First-principles data

Q: What does r2SCAN meta-GGA give for PbSn4Te5 (I4/mmm, #139)?
A: The calculated largest energy gap near the Fermi level is 0.303 eV and the calculated HOMO-LUMO gap is 0.303 eV.

Task: estimate the mBJ result for Hf3ZrO8 (I-42m).
Answer: calculated largest energy gap near the Fermi level 5.732 eV and calculated HOMO-LUMO gap 5.732 eV

When Rb2PtI6 (Fm-3m) is measured, the band gap is 1.33 eV (powder).
Task: estimate the HSE06 hybrid DFT result for Rb2PtI6 (Fm-3m).
Answer: calculated largest energy gap near the Fermi level 1.287 eV and calculated HOMO-LUMO gap 1.287 eV

Task: estimate the HSE06@PBE result for the P_{Sb} defect in AlAs2Ga2Sb (Pmn21, #31) (1 in 4).
Answer: calculated largest energy gap near the Fermi level 1.180 eV and calculated HOMO-LUMO gap 1.180 eV

Task: estimate the HSE06@PBE result for a neutral S vacancy (site 4 of 7) in Sn4S7Se (Pm) (24-atom cell).
Answer: calculated largest energy gap near the Fermi level 1.037 eV and calculated HOMO-LUMO gap 1.037 eV

Task: estimate the GGA-PBEsol result for the Sr_{Y} defect (site 2 of 2) in GaN4ScY2 (R3m, #160) (1 in 8).
Answer: calculated largest energy gap near the Fermi level 0.591 eV and calculated HOMO-LUMO gap 0.000 eV

Task: estimate the r2SCAN meta-GGA result for the V_{As}^{0} defect (next to 1 Al and 3 In) in AlAs5GaIn3 (Cm, #8) (30-atom cell).
Answer: calculated largest energy gap near the Fermi level 0.274 eV and calculated HOMO-LUMO gap 0.000 eV

Task: estimate the HSE06@PBE result for Ge2MgO6Zn (R3, #146).
Answer: calculated largest energy gap near the Fermi level 4.882 eV and calculated HOMO-LUMO gap 4.882 eV